Simulation summary

Crystal & Space group & System & Method & Volume [Å³ per atom] & expt. \\
\hline
monoclinic SrCaAg & C2/m & - & r2SCAN meta-GGA & 35.5 & - \\
tetragonal PbZrO₄ & I4₁/a & - & r2SCAN+rVV10 & 12.1 & - \\
cubic In₁₆SbAs₁₅ & I-43m & - & r2SCAN+rVV10 & 28.5 & - \\
Ag2In2GeSe6 & Cc & - & HSE06 hybrid DFT & 27.3 & volume = 25.76 Å³/atom (diffraction) \\
monoclinic YSbO₄ & P2₁/c & NM calculation & r2SCAN+rVV10 & 13.6 & - \\
monoclinic Sc₆GeS₅ & C2/m & - & r2SCAN meta-GGA & 18.3 & - \\
cubic Ni₅S₈ & F-43m & - & GGA-PBEsol & 15.4 & - \\
monoclinic Be₈Si₈Sb₁₅Se & C2 & - & HSEsol & 23.6 & - \\
tetragonal Mg₈Ga₁₆Si₇CAs₃₂ & I-42m & - & r2SCANh & 22.6 & - \\
tetragonal HgCd₄Te₅ & I-4 & - & r2SCAN meta-GGA & 35.3 & - \\
orthorhombic Mn₂Ni₅Si & Pbam & - & r2SCAN meta-GGA & 11.3 & - \\
tetragonal BeAl₂Te₄ & I-4 & - & HSE06 hybrid DFT & 28.9 & - \\